DFT results

Formula	Symmetry	Case	Method	Remark	Result	measured
W2AlC	P63/mmc	(10-10) plane strained biaxially by -1.5%	PBEsol	-	computed energy gap 0.0 eV	-
double perovskite LiLa2NbO6	-	(001) plane strained biaxially by +1%	HSE06+BSE	doubtful	binding energy of the lowest Q = 0 exciton 0.896 eV; optical gap (lowest bright exciton) 4.356 eV; real part of the complex refractive index at 589 nm with excitonic effects 2.240	-
ordered CaS0.5Te0.5	P4/mmm	-	PBEsol	without LO-TO splitting	maximum zone-center phonon frequency (no LO-TO splitting) 240 1/cm	-
Sn4STe3	R-3m	-	PET-OMAD-S (machine-learned potential)	without LO-TO splitting	maximum zone-center phonon frequency (no LO-TO splitting) 180 1/cm	-
Ba2CoPdN	P4/mmm	-	r2SCAN	-	volume per atom 23 Å³ per atom	-
Ti3MoNi2	P4/mmm	-	PBEsol	-	computed energy gap 0.0 eV	-
CrRh3	Pm-3m	-	r2SCAN	-	unit-cell parameter a 3.785 Å; mass per unit volume 11.04 g/cc; nearest-neighbor distance averaged over all atoms 2.676 Å	-
YGdAl4	F-43m	-	PBEsol	-	density of electronic states g(E) within roughly 0.2 eV on either side of the Fermi level 0.581 states/eV per atom; degree of spin polarisation around EF -21.52 %; largest single-site spin moment (m_max) 7.217 Bohr magnetons	-
CaAl2O4	P6322	-	MACE-MPA-0 (machine-learned potential)	-	volume per atom 14 Å³ per atom	CaAl2O4 (P21/c): volume = 12.76 Å³/atom (diffraction)
MgAsO3	R-3	-	PBEsol	-	heat of formation -1.7 eV atom⁻¹	-
alpha-Cr	-	-	HSE06	-	computed energy gap 0.0 eV	band gap = 0 eV (a metal, no gap)
Li2ZnSnSTe3	Cm	-	r2SCAN	-	frequency of the lowest Γ-point optical mode (negative values denote imaginary frequencies) 53.93 1/cm	-